First-principles data

At the r2SCANh level, Ti₁₅MoS₃₂ (R3̄m) shows a calculated band-gap energy of 0.29 eV.

At the r2SCAN+rVV10 level, YGa₃N₄ (Cm) shows a calculated band-gap energy of 1.71 eV.

According to DD-r2SCANH with spin-orbit coupling, AgCuGa₂Se₄ (I4̄) has a calculated band-gap energy of 1.24 eV.

At the hybrid DFT (HSE06) level, Zn2AlO2N (Cmc21) shows a calculated band-gap energy of 3.28 eV.

At the DFT (r2SCAN) level, YTh₂ (P6̄m2) shows a calculated band-gap energy of 0.00 eV.

According to hybrid DFT (HSE06), Pr₃BiO₄Br₄ (Pmm2) (remark: 4f levels left out) has a calculated band-gap energy of 4.57 eV.

At the hybrid DFT (HSE06) level, LiCaBi (Pnma) shows a calculated band-gap energy of 1.09 eV.

At the r2SCAN+U level, olivine magnesium orthosilicate shows a calculated band-gap energy of 5.66 eV. In the lab, it shows a band gap of 8.8 eV (forsterite).

According to hybrid DFT (HSE06), Y₆RuO₁₂ (R3̄) has a calculated band-gap energy of 1.08 eV.

At the r2SCAN+rVV10 level, Ti₃Te₄ (C2/m) shows a calculated band-gap energy of 0.00 eV.

At the hybrid DFT (HSE06) level, CoTeO₄ (P2₁/c) shows a calculated band-gap energy of 2.15 eV. In the lab, it shows a band gap of 2.42 eV (dirutile-type monoclinic, optical absorption spectroscopy).

According to DFT (r2SCAN), FeCoGe₄ (I422) has a calculated band-gap energy of 0.00 eV.

At the hybrid DFT (HSE06) level, BaTe3 (P-421m) shows a calculated band-gap energy of 1.50 eV.

At the hybrid DFT (HSE06) level, HfO2 (Pca21) shows a calculated band-gap energy of 6.10 eV. In experiments on HfO2 (monoclinic, P21/c), the band gap is 6.0 eV (approximate).

According to DFT (r2SCAN), Sr₃SO₆ (R3̄) has a calculated band-gap energy of 4.62 eV.

According to hybrid DFT (HSE06), CuAlSnSe₄ (I4̄) has a calculated band-gap energy of 1.59 eV. In the lab, CuAlSnSe4 (tetragonal) shows a band gap of 1.9 eV.

At the an optimally tuned hybrid with spin-orbit coupling level, Cd₃BeO₄ (Pmn2₁) shows a calculated band-gap energy of 2.34 eV.

At the DFT (r2SCAN) level, BiBr3 (Pnma) (no spin) shows a calculated band-gap energy of 3.10 eV.

At the evGW0 level, MgSnN2 (Pna21) shows a calculated band-gap energy of 2.68 eV. In the lab, MgSnN2 (alloy, Fm-3m) shows a band gap of 2.3 eV.

According to DFT (r2SCAN), Co₃AgN (Pm3̄m) has a calculated band-gap energy of 0.00 eV.

At the an optimally tuned hybrid with spin-orbit coupling level, Y₃GaO₆ (Cmc2₁) shows a calculated band-gap energy of 6.34 eV. In experiments on it, the band gap is 5.49 eV (powder, UV-visible absorption).

According to hybrid DFT (HSE06), MgNb₃O₈ (Cm) has a calculated band-gap energy of 0.68 eV.

According to hybrid DFT (HSE06), Ta₄Nb₇AsO₂₈F₄ (Cmm2) has a calculated band-gap energy of 3.17 eV.

According to rev-vdW-DF2, ordered Ga₁.₇₅Al₀.₂₅Se₅ (Cm) has a calculated band-gap energy of 0.98 eV.

At the DFT (r2SCAN) level, TaMo2Be2 (P4/mbm) shows a calculated band-gap energy of 0.00 eV.

At the DD-r2SCANH with spin-orbit coupling level, alpha-cesium perrhenate shows a calculated band-gap energy of 8.16 eV.

At the hybrid DFT (HSE06) level, Hf5TiN6 (C2/m) shows a calculated band-gap energy of 0.00 eV.

At the hybrid DFT (HSE06) level, In₂SiI₈ (C2/m) shows a calculated band-gap energy of 1.88 eV.

According to DFT (r2SCAN), Mn₂Fe₃Ga₃ (Cmmm) has a calculated band-gap energy of 0.00 eV.

According to hybrid DFT (HSE06), ZnHfN₂ (Pna2₁) has a calculated band-gap energy of 3.70 eV.

According to hybrid DFT (HSE06), ordered In₀.₇₅Al₀.₂₅N (Cm) has a calculated band-gap energy of 1.41 eV.

According to r2SCAN+U, UMoO₅ (Pcca) has a calculated band-gap energy of 1.58 eV.